Lattice constant c: calculated and measured

Hf2Ge (I4/mcm): lab: 5.37 Å (CuAl2 type) | calculated: r²SCAN 5.276 Å; PBE 5.326 Å; PBEsol 5.249 Å
α-quartz GeO2: lab: 5.684 Å (trigonal, C8 type); 5.652 Å (alpha-quartz type, 300 K, diffraction) | calculated: PBEsol 5.691 Å; LDA 5.626 Å; PBE 5.766 Å; r²SCAN 5.681 Å
URuAl (P-62m): lab: 4.02 Å | calculated: PBEsol 4.148 Å
YGa2 (P6/mmm): lab: 4.1 Å; 4.111 Å (diffraction); 4.112 Å (diffraction); 4.094 Å (polycrystal, powder X-ray diffraction) | calculated: vdW-DF2 4.236 Å; LDA 3.985 Å; HSE06 4.135 Å; r²SCAN 4.14 Å; MS2 4.074 Å; PBE 4.108 Å; PBEsol 4.041 Å; PBE0 4.122 Å